DFT results

Compound	Symmetry	System	lab value	Functional	Volume [Å³ per atom]
CdHgTe2	R3m	-	-	GGA-PBEsol	34.3
rhombohedral MnS<sub>2</sub>	No. 166	-	MnS2 (Pa-3): volume 18.76 Å³/atom (diffraction)	rVV10	18.7
trigonal ZnO	No. 156	-	ZnO (P63mc): volume 11.80 Å³/atom (diffraction)	rigid-ion Morse (force field)	11.6
Cu2CdSnSe3S	Cm	-	-	r²SCAN	23.7
tetragonal Pt<sub>8</sub>Ta	No. 139	-	-	SevenNet-0 (machine-learned potential)	15.9
Ag2GeS3	Cmc21	-	volume 22.06 Å³/atom (diffraction)	GGA-PBEsol	21.6
Cs2Be2BrCl5	Cm	-	-	r²SCAN	29.6
CaHgI2	R-3m	+4.5% biaxial strain in the (11-20) plane	-	PET-OMat-S (machine-learned potential)	52.5